B2 PtTi (space group Pm-3m), at 3 GPa
functional: PBEsol
volume per atom: 15.2 A^3/atom
experiment: PtTi (Pm-3m) at ambient pressure: volume = 16.26 Å³/atom (diffraction)